We ran r2SCAN, from the Fermi surface on PdAg3H in #123 and found that its average plasma frequency ωp is 6.96 eV. We ran r2SCAN, from the Fermi surface on ScTiTe2 in #164 and found that its average plasma frequency ωp is 1.95 eV. When In8Sn2O15 in C2/c is calculated with r2SCAN, from the Fermi surface, the average plasma frequency ωp is 3.18 eV. We ran r2SCAN, from the Fermi surface on PtAl4 in #65 and found that its average plasma frequency ωp is 5.99 eV. We ran r2SCAN, from the Fermi surface on L10 MnIr and found that its average plasma frequency ωp is 5.13 eV. When Ag3Zn2Ga in P-3m1 is calculated with r2SCAN, from the Fermi surface, the average plasma frequency ωp is 8.10 eV. When Ag3Zn3In in #107 is calculated with r2SCAN, from the Fermi surface, the average plasma frequency ωp is 7.62 eV. When V3SiC2 in P63/mmc is calculated with r2SCAN, from the Fermi surface, the average plasma frequency ωp is 4.22 eV. We ran r2SCAN, from the Fermi surface on Ho2CuGe3 in #156 and found that its average plasma frequency ωp is 4.33 eV. We ran r2SCAN+rVV10, from the Fermi surface on LiSn2S4 in #227 and found that its average plasma frequency ωp is 3.23 eV. We ran r2SCAN, from the Fermi surface on TaNbN2 in #6 and found that its average plasma frequency ωp is 3.17 eV. When AgAuHg in #156 is calculated with r2SCAN+rVV10, from the Fermi surface, the average plasma frequency ωp is 7.66 eV. We ran r2SCAN, from the Fermi surface on LiTi3N4 in #221 and found that its average plasma frequency ωp is 4.77 eV. We ran r2SCAN, from the Fermi surface on Hf11Zr4C8 in #156 and found that its average plasma frequency ωp is 2.48 eV. We ran r2SCAN+rVV10, from the Fermi surface on HgSb2 in P-3m1 and found that its average plasma frequency ωp is 5.72 eV. When NiSi2 in #225 is calculated with r2SCAN, from the Fermi surface, the average plasma frequency ωp is 5.46 eV. Experiment gives it a plasma energy of 4.6 eV.